{"formula": "tetragonal Al₁₀Ni₃Rh₂", "sg": "P4/mmm", "case": "neutral Vac_{Al} center (next to 6 Al and 4 Ni), 30-atom cell", "xc": "PBEsol", "density of states within about 0.4 eV of the Fermi level [states/eV per atom]": 0.413}
{"formula": "PdF2-type F₂Mg", "case": "(001) surface plane, 10.0 Å film", "xc": "PBEsol", "theoretical smallest direct gap [eV]": 5.332, "observed": "bulk F2Mg (P42/mnm): optical gap = 11.8 eV (single crystal)"}
{"formula": "cubic GaInPt", "sg": "F4̄3m", "case": "neutral Vac_{Pt} center, 24-atom cell, from the pure elements", "xc": "MACE-MPA-0 (machine-learned potential)", "formation energy [eV]": 1.8}
{"formula": "orthorhombic ordered Mo₀.₇₅W₀.₂₅Si₂", "sg": "Immm", "case": "(010) surface plane, 7.8 Å film", "xc": "PBE", "work function [eV]": 4.5}
{"formula": "Mo2S2SeTe", "sg": "P3m1", "case": "neutral Se vacancy, 24-atom cell", "xc": "PBE0", "theoretical gap between filled and empty levels [eV]": 0.000}
{"formula": "monoclinic ordered SnS₀.₅Se₀.₅", "sg": "P2₁/m", "case": "free-standing 2D crystal, 1 layer", "xc": "vdW-DF-cx", "ionization potential [eV]": 4.5}
{"formula": "monoclinic MgPb", "sg": "C2/m", "case": "(001) surface plane, 5.4 Å film", "xc": "r2SCAN+rVV10", "density of states within about 0.2 eV of the Fermi level [states/eV per atom]": 0.553}
{"formula": "zinc-blende GaAs", "sg": "F-43m", "case": "Sb substituting for As, 1 in 16", "xc": "PBEsol", "lattice constant a [Å]": 5.717, "mean distance from the doped site to its 4 nearest neighbours [Å]": 2.597, "change in volume per atom [%]": 1.421}
{"formula": "B2 RuTi", "xc": "PBE", "density of states within about 0.2 eV of the Fermi level [states/eV per atom]": 0.257, "mean Fermi velocity [10⁵ m/s]": 7.063}
{"formula": "Ta2NbSi6", "sg": "C222", "xc": "PBE", "volume [Å³ per atom]": 15}
{"formula": "InBi", "sg": "P4/nmm", "case": "(100) surface, 7.3 Å film", "xc": "RPBE", "theoretical band gap [eV]": 0.0}
{"formula": "SrPd2P2", "sg": "I4/mmm", "xc": "LDA", "theoretical band gap [eV]": 0.0, "observed": "band gap = 0 eV (a metal, no gap)"}
{"formula": "monoclinic ordered W₀.₂₅Mo₀.₇₅S₂", "sg": "Cm", "case": "free-standing 2D crystal, 2 layers", "xc": "HSE06@PBE", "ionization potential [eV]": 5.6}
{"formula": "PbIBr", "case": "sheet", "xc": "HSE06", "theoretical band gap [eV]": 3.2}
{"formula": "2H-WSSe", "sg": "P63mc", "case": "sheet, 1 layer", "xc": "HSE06", "remark": "doubtful", "electron affinity [eV]": 3.3}
{"formula": "orthorhombic CrO₄Ta", "sg": "Cmmm", "xc": "PBEsol", "lattice constant a [Å]": 6.452, "lattice constant b [Å]": 6.556, "lattice constant c [Å]": 3.041}
{"formula": "hexagonal SeTeW", "sg": "P6₃mc", "case": "free-standing 2D crystal, 4 layers", "xc": "PBE+D3(BJ)", "mean distance to the nearest neighbour [Å]": 2.604, "height between the outermost atoms [Å]": 23.44, "mean spacing of the layers [Å]": 6.641}
{"formula": "monoclinic PdSSe", "sg": "P2₁/c", "xc": "LDA", "remark": "doubtful: it includes the strain energy of another functional's geometry", "formation energy [eV per atom]": -0.3}
{"formula": "monoclinic Al₆MoTi", "sg": "C2/m", "case": "(010) surface plane, 9.5 Å film", "xc": "rev-vdW-DF2", "remark": "doubtful: it includes the strain energy of another functional's geometry", "surface energy [J/m²]": 2.0}
{"formula": "trirutile MgO₆Ta₂", "case": "(001) surface plane, 13.9 Å film", "xc": "HSE06@PBE", "electron affinity [eV]": 4.1}
{"formula": "monoclinic AlAs₆Ga₄In", "sg": "Cm", "case": "Si_{As} center (site 3 of 4), 1 in 18", "xc": "PBEsol", "lattice constant a [Å]": 7.024, "lattice constant b [Å]": 12.13, "lattice constant c [Å]": 7.036, "mean distance from the doped site to its 4 nearest neighbours [Å]": 2.425, "change in volume per atom [%]": -0.125}
{"formula": "WS2", "case": "As substituting for S in a sheet, 12.5% As", "xc": "HSE06", "remark": "doubtful", "net spin moment of the cell [μB]": 0.333, "largest spin moment on one atom [μB]": 0.105}
{"formula": "PtNiSn2", "sg": "Pnnm", "case": "(010) surface, 7.1 Å film", "xc": "PBE", "density of states within about 0.2 eV of the Fermi level [states/eV per atom]": 0.516}
{"formula": "tetragonal C₅HfSi₄", "sg": "I4̄", "case": "(100) surface plane, 14.1 Å film", "xc": "r2SCAN", "remark": "doubtful: the gap is so narrow that the bands may be crossed or inverted", "theoretical smallest direct gap [eV]": 0.305}